{"compound": "CaCd2Sb2", "space_group": "P-3m1", "method": "GGA-PBE", "volume [Å³ per atom]": 29, "experimental value": "volume 28.44 Å³/atom (diffraction)"}
{"compound": "cubic magnesium stannide", "method": "SCAN", "volume [Å³ per atom]": 26, "experimental value": "volume 25.73 Å³/atom (diffraction)"}
{"compound": "periclase (magnesium oxide)", "system": "at 12 GPa", "method": "PBE+D3(BJ)", "volume [Å³ per atom]": 9, "experimental value": "MgO (Fm-3m) at ambient pressure: volume 9.34 Å³/atom (296 K, diffraction)"}
{"compound": "rock-salt zirconium carbide", "method": "DFT-LDA", "volume [Å³ per atom]": 12, "experimental value": "volume 12.98 Å³/atom (298 K, diffraction)"}